First-principles data

Zr₆CuSn [Pm-3] by AM05 => formation energy -0.21 eV per atom
Al₆MoO₁₂ [R-3] by HSE06 hybrid DFT => computed band gap 3.91 eV
RuAl₂ [Fddd], biaxially strained by -1% in the (001) plane by PBEsol+DMFT => computed band gap 0.00 eV; vs expt.: unstrained RuAl2 (Fddd): band gap = 0.3 eV (polycrystal, 95% dense, Arrhenius fit of resistivity above 500 K)
Mo3Ni2AgAl15 [Cm] by EAM (force field) (remark: doubtful: it relaxed to a cell whose proportions differ from the given one's by over 8%) => bulk modulus 81 GPa